Calculated properties

Calculations on Ta4VW (space group Pmmm) (1 + 1 superlattice) with MS-B86bl (remark: doubtful: it includes the strain energy of another functional's geometry) yield a formation energy from the elements of -0.02 eV atom⁻¹.

Calculations on VCoSiGe (space group P2₁/m, #11) (SL with (m, n) = (2, 2)) with hybrid DFT (HSE06) yield a formation energy from the elements of -0.18 eV atom⁻¹.

Calculations on Ni₄CuAu (space group P3̄m1, #164) (SL with (m, n) = (1, 1)) with WC (remark: doubtful: it includes the strain energy of another functional's geometry) yield a formation energy from the elements of 0.19 eV atom⁻¹.

Calculations on K₂CAs₂ (space group C2/m, #12) with DFT-PBEsol yield a formation energy from the elements of 0.07 eV atom⁻¹.

With DFT (LDA), we obtain for zinc gallium selenide (ZnGa₂Se₄) (space group P4̄2m, #111) (remark: doubtful: it includes the strain energy of another functional's geometry) a formation energy from the elements of -0.59 eV atom⁻¹.

With vdW-DF-cx, we obtain for LaRhBC (space group P4/nmm) a formation energy from the elements of -0.44 eV atom⁻¹.

Calculations on AlGaSnBi2 (space group P4/nmm) (1 + 1 superlattice) with DFT (r2SCAN) (remark: doubtful: this method may have relaxed the cell to another structure than the given one) yield a formation energy from the elements of 0.21 eV atom⁻¹.

With DFT-PBEsol, we obtain for Zr₃SiC (space group Cmcm, #63) a formation energy from the elements of -0.87 eV atom⁻¹.

As measured, GeS2 (P21/c) has a formation enthalpy of -125 kJ/mol (at 298 K, by fluorine bomb calorimetry). With rev-vdW-DF2, we obtain for germanium(IV) sulfide (GeS₂) (space group P4₂/nmc, #137) a formation energy from the elements of -0.40 eV atom⁻¹.

With DFT-PBEsol, we obtain for CuNiZn₂Ge (space group P2/c, #13) (SL with (m, n) = (2, 2)) a formation energy from the elements of -0.15 eV atom⁻¹.

With AM05, we obtain for Nb₃S (space group Pm3̄n, #223) a formation energy from the elements of -0.27 eV atom⁻¹.

Calculations on In₂N (space group P6₃mc, #186) with DFT-PBEsol yield a formation energy from the elements of 0.23 eV atom⁻¹.

Calculations on AgAuIn₄ (space group P6̄m2, #187) (SL with (m, n) = (3, 3)) with hybrid DFT (HSE06) yield a formation energy from the elements of -0.06 eV atom⁻¹.

With hybrid DFT (HSE06), we obtain for ordered GaP₀.₅Sb₀.₅ (space group C2/m, #12) (remark: doubtful: it includes the strain energy of another functional's geometry) a formation energy from the elements of 0.01 eV atom⁻¹.

With MACE-MPA-0 (machine-learned potential), we obtain for ordered Sn₀.₅Ge₀.₅Se₀.₂₅S₀.₂₅Te₀.₅ (space group Pc, #7) (SL with (m, n) = (2, 2)) a formation energy from the elements of -0.26 eV atom⁻¹.

With DFT-PBEsol, we obtain for VCrB₂ (space group Amm2, #38) (SL with (m, n) = (1, 1)) a formation energy from the elements of -0.74 eV atom⁻¹.

With MACE-MPA-0 (machine-learned potential), we obtain for NiCuSn₄ (space group P4/mmm, #123) a formation energy from the elements of -0.06 eV atom⁻¹.

With MS1, we obtain for CdPbZr₆ (space group P4/mmm, #123) (SL with (m, n) = (1, 1)) (remark: doubtful: it includes the strain energy of another functional's geometry) a formation energy from the elements of -0.19 eV atom⁻¹.

With SCAN, we obtain for Mg2Sn2SbPAs2 (space group P1) (2 + 2 superlattice) (remark: doubtful: it includes the strain energy of another functional's geometry) a formation energy from the elements of -0.29 eV atom⁻¹.

Calculations on SiSSe (space group C2/m, #12) with r2SCAN+D3(BJ) yield a formation energy from the elements of -0.65 eV atom⁻¹.

With DFT (r2SCAN), we obtain for Hf₂Zr₂CN₂ (space group P2, #3) (SL with (m, n) = (2, 2)) a formation energy from the elements of -1.47 eV atom⁻¹.

Calculations on LaScAl₂O₆ (space group P4/mmm, #123) (SL with (m, n) = (2, 2)) with MACE-MPA-0 (machine-learned potential) yield a formation energy from the elements of -3.22 eV atom⁻¹.

Calculations on ordered Fe₂In₀.₅Ga₀.₅ (space group P3̄m1, #164) (SL with (m, n) = (2, 2)) with DFT (r2SCAN) yield a formation energy from the elements of 0.04 eV atom⁻¹.

Calculations on BaSrMgZnN (space group Pmm2, #25) (SL with (m, n) = (2, 2)) with hybrid DFT (HSE06) yield a formation energy from the elements of -0.24 eV atom⁻¹.

With DFT (r2SCAN), we obtain for chalcopyrite magnesium silicon phosphide a formation energy from the elements of -0.53 eV atom⁻¹.

With hybrid DFT (HSE06), we obtain for Ta3Ni2 (space group I4/mmm) (remark: doubtful: it includes the strain energy of another functional's geometry) a formation energy from the elements of -0.16 eV atom⁻¹.

Calculations on ordered In₀.₅Ga₀.₅P₀.₅As₀.₂₅Sb₀.₂₅ (space group C2, #5) (SL with (m, n) = (1, 1)) with SevenNet-0 (machine-learned potential) yield a formation energy from the elements of -0.23 eV atom⁻¹.

Calculations on GeSeS (space group P-4m2) (2 + 2 superlattice) with DFT (LDA) yield a formation energy from the elements of -0.27 eV atom⁻¹.

Calculations on HfTiNi₃CuGa₂ (space group P3m1, #156) (SL with (m, n) = (2, 2)) with DFT-PBEsol yield a formation energy from the elements of -0.51 eV atom⁻¹.

Calculations on SnMgSeTe (space group P6₃mc, #186) with SG4 yield a formation energy from the elements of -0.57 eV atom⁻¹.

Calculations on Cr2C (space group I4/mcm) with hybrid DFT (HSE06) yield a formation energy from the elements of 0.75 eV atom⁻¹.

Calculations on HfInN₂ (space group P4/mmm, #123) (SL with (m, n) = (1, 1)) with rev-vdW-DF2 yield a formation energy from the elements of -0.76 eV atom⁻¹.